Calculations on MgNiO2 [R-3m] with DFT-PBEsol yield a volume of 9.1 Å³ per atom.

With MACE-MPA-0 (machine-learned potential), we obtain for ordered Sr0.5Ca0.5ZrO3 [Cmmm] a volume of 14.1 Å³ per atom.

Calculations on MgZn2O3 [P3m1] (+2.25% (0001) biaxial strain) with DFT-PBE yield a volume of 12.6 Å³ per atom.

Calculations on SnO2 [C222_1] with DFT-PBEsol yield a volume of 22.4 Å³ per atom. Experimentally, SnO2 (P42/mnm) has a volume of 11.92 Å³/atom (diffraction).